| Compound | Space group | Case | Theory | Remark | Result | experimental value |
|---|---|---|---|---|---|---|
| CsNiC2N2Cl | I4/mmm | - | TM | - | largest spin moment on one atom 1.574 μB | - |
| CuAl2O4 spinel | - | substitutional Fe impurity at the Cu site, substituted fraction x = 1/4 | GGA-PBEsol | - | largest spin moment on one atom 3.713 μB | - |
| wolframite-type NiMoO4 | - | - | SOGGA11 | - | largest spin moment on one atom 1.552 μB | NiMoO4 (C2/m): ordered moment = 1.62 μB (for Ni, 1.5 K, neutron powder diffraction) |
| Co8NiPt2 | Cm | - | HSE | doubtful: the cells may be in different spin or electronic states, so their differences needn't come from the stated change | largest spin moment on one atom 2.228 μB | - |
| Mg5CuO6 | C2/m | - | PBEsol+SOC | - | largest spin moment on one atom 0.586 μB; largest orbital moment on one atom, in size 0.039 μB | - |
| MnAs2F12 | P-1 | - | r2SCAN+rVV10 | - | largest spin moment on one atom 4.445 μB | - |
| V2O5 | P-1 | Lu substituting for V (5-fold site), 1 in 8 | rVV10 | - | largest spin moment on one atom 0.917 μB | - |
| PaCl4(001) | I41/amd | 11.2 Å thick layer | GGA-PBEsol | - | largest spin moment on one atom 0.981 μB | - |